dhcp Ag, +1.5% uniaxial deformation along [1-100], cell otherwise fixed; DFT (PBE); density of states N(E) averaged over approximately E_F ± 0.2 eV: 0.274 states/eV per atom; average electron speed at the Fermi level: 13.53 10⁵ m/s
cubic FeO (#225), under biaxial strain of +1% in the (001) plane, other dimensions fixed; DFT (PBEsol); total magnetic moment per atom: 2.00 μ_B/atom
orthorhombic NbTaO5 (#65); DFT (PBEsol); calculated minimum direct band gap: 1.290 eV
body-centered tetragonal In, pressure: 1 GPa; DFT (PBE); density of states N(E) averaged over approximately E_F ± 0.2 eV: 0.462 states/eV per atom; average electron speed at the Fermi level: 14.61 10⁵ m/s; Drude plasma energy ħω_p averaged over directions: 10.29 eV; free-carrier plasma energy in the ab plane: 10.40 eV; Drude plasma energy ħω_p along the c axis: 10.05 eV; direction-averaged ρλ: 7.309 10⁻¹⁶ Ω m² [observed: In (I4/mmm) at ambient pressure: plasma energy 10.9 eV (unrestricted Drude plus two-Lorentz fit)]
cubic PbAuYMg (#216); PET-OMat-S (machine-learned potential); longitudinal wave speed c_L in a polycrystal: 3.128 km/s; transverse sound velocity v_t of the polycrystalline aggregate: 1.360 km/s; Θ_D (elastic): 159.3 K
orthorhombic BiSeI (#62), fixed BiSI cell; r²SCAN+rVV10; CBM effective mass: 0.28 m₀
hexagonal WS2 (#194); hybrid DFT (HSE06); calculated energy band gap: 1.42 eV [observed: band gap 1.35 eV (2H, single crystal, 300 K, indirect, optical absorption)]
rhombohedral Sn3SiO8 (#148), [11-20] axis strained uniaxially by +1%; MACE-MPA-0 (machine-learned potential); E_strained − E_unstrained: 0.983 meV per atom; σ_uniaxial (tensile > 0): 3.019 GPa
tetragonal Zn2CdS3 (#119), (001)-plane biaxial strain: +1%; PBE+D3(BJ); E_strained − E_unstrained: 0.955 meV per atom; mean biaxial stress (tension positive): 0.668 GPa
trigonal Bi2AlGa (#156); DFT (PBEsol); bulk elastic modulus: 43 GPa
LaYCu2Sb4 (P4mm), -2.4% uniaxial strain along [100]; MACE-MPA-0 (machine-learned potential); E_strained − E_unstrained: 3.791 meV per atom; σ_uniaxial (tensile > 0): -2.098 GPa
MoP (P-6m2); DFT (PBE); volume: 14.6 A^3/atom [observed: volume 14.35 Å³/atom (diffraction)]